## CdBeSSe (R3m)
PBEsol results
ρ: 4.668 g/cm3
avg. NN distance rNN: 2.228 Å
length of lattice vector a: 3.858 Å
lattice parameter c: 19.25 Å
average distance from the Be site to its 4 nearest neighbors: 2.259 Å

## InAl2SbAs2 (I-4m2)
PBEsol results
ρ: 4.567 g/cm3
avg. NN distance rNN: 2.543 Å
length of lattice vector a: 4.227 Å
lattice parameter c: 17.93 Å
average distance from the Sb site to its 4 nearest neighbors: 2.640 Å

## wurtzite CdTe (P63mc), at 3 GPa
r2SCAN results
volume change: -6.194 %

## half-Heusler TaFeSb (F-43m)
PBEsol results
hole effective mass (harmonic mean over directions): 0.927 m₀
G_VRH: 95.72 GPa
Young's modulus (Voigt–Reuss–Hill average): 246.4 GPa
c11: 356.9 GPa
c12: 111.0 GPa

## IrSn2 (Fm-3m)
SCAN results
theoretical bandgap: 0.00 eV
measured: band gap 0 eV (a metal, no gap)

## CdSe (Cmc2_1)
PET-OMAD-S (machine-learned potential) results
volume per atom: 28.2 A^3/atom
measured: CdSe (P63mc): volume 28.05 Å³/atom (diffraction)

## NaInO2 (P63/mmc), on the lattice of CuInO2
SCAN results
theoretical minimum vertical band gap: 1.648 eV
measured: unstrained NaInO2 (rhombohedral delafossite, R-3m): band gap 3.9 eV (powder, diffuse reflectance spectroscopy)

## MgZnSe2 (P3m1)
MS2 results
hole effective mass (harmonic mean over directions): 0.387 m₀

## rhombohedral Al4C3
PBEsol results
c13: 54.48 GPa
c33: 371.2 GPa
c44: 105.3 GPa
isotropic Poisson ratio (VRH): 0.220
longitudinal wave speed cL in a polycrystal: 10.34 km/s
aggregate shear-wave velocity VS: 6.198 km/s

## CaNiBN (P4/nmm)
PBEsol results
electron-phonon resistivity at 300 K: 40.4 μΩ-cm

## CaGaSiH (P3m1)
GW (G0W0@PBE) results
theoretical minimum vertical band gap: 1.774 eV

## AuCuAl2 (P3m1)
r2SCAN results
c33: 226.4 GPa
c44: 37.10 GPa
direction-averaged Drude plasma frequency: 6.717 eV
in-plane Drude plasma frequency: 6.785 eV
ħω_p,c: 6.579 eV
(ρλ)_avg over directions: 11.62 10⁻¹⁶ Ω m²

## LaSF (P4/nmm), +1.5% biaxial strain in the (001) plane
PET-MAD-S 1.6 (machine-learned potential) results
volume per atom: 19.4 A^3/atom
measured: unstrained LaSF (P4/nmm): volume 18.96 Å³/atom (diffraction)

## NiAl (P-6m2)
PBEsol results
ρ: 5.847 g/cm3
avg. NN distance rNN: 2.461 Å
length of lattice vector a: 2.724 Å
lattice parameter c: 3.785 Å
average distance from the Ni site to its 12 nearest neighbors: 2.593 Å
measured: NiAl (B2, Pm-3m): density 5.98 g/cm³

## CsK2La3S6 (C2/m)
PBEsol results
G_VRH: 22.20 GPa
Young's modulus (Voigt–Reuss–Hill average): 56.27 GPa
maximum phonon frequency at Γ (simulation cell): 247.5 cm⁻¹
excess enthalpy over a mechanical mixture of R-3m KLaS2 and R-3m CsLaS2: 14.61 meV per atom
isotropic Poisson ratio (VRH): 0.268
longitudinal wave speed cL in a polycrystal: 4.269 km/s

## NbFeSb half-Heusler
PBEsol results
volume per atom: 17.0 A^3/atom